Simulation summary

## rubidium thallium tantalum oxide (RbTlTa2O6) (space group #74)
DFT (r2SCAN) results
average volume per atom: 15.2 Å^3/atom

## ordered BaCd0.8Zn1.2O3 (space group #71)
DFT (r2SCAN) results
average volume per atom: 14.4 Å^3/atom

## cesium calcium fluoride (Cs2CaF4) (space group #139)
r2SCAN+rVV10 results
average volume per atom: 20.9 Å^3/atom

## actinium magnesium iodide (AcMgI5) (space group #10)
r2SCAN+rVV10 results
average volume per atom: 42.3 Å^3/atom

## lead magnesium fluoride (PbMgF6) (space group #148)
r2SCAN+rVV10 results
average volume per atom: 13.1 Å^3/atom
measured: volume 13.88 Å³/atom (diffraction)

## Zr4Ir4Sn2Sb2O (space group #35), ISPIN = 1
DFT (r2SCAN) results
average volume per atom: 20.1 Å^3/atom

## CaScO2Cl (space group #12)
DFT (r2SCAN) results
average volume per atom: 17.3 Å^3/atom

## cubic antiperovskite Ba3SbN (space group Pm-3m)
DFT (PBE) results
average volume per atom: 33.8 Å^3/atom

## gold scandium oxide (AuScO2) (space group #166)
hybrid DFT (HSE06) results
average volume per atom: 13.8 Å^3/atom

## Th8S7 (space group Fm-3m)
DFT (PBE) results
average volume per atom: 24.6 Å^3/atom

## NaLi3SiO4 (space group #1)
DFT (r2SCAN) results
average volume per atom: 10.0 Å^3/atom
measured: NaLi3SiO4 (I41/a): volume 10.20 Å³/atom (293 K, diffraction)

## scheelite-type YAsO4 (space group I41/a)
DFT (r2SCAN) results
average volume per atom: 11.7 Å^3/atom
measured: YAsO4 (I41/amd): volume 12.40 Å³/atom (diffraction)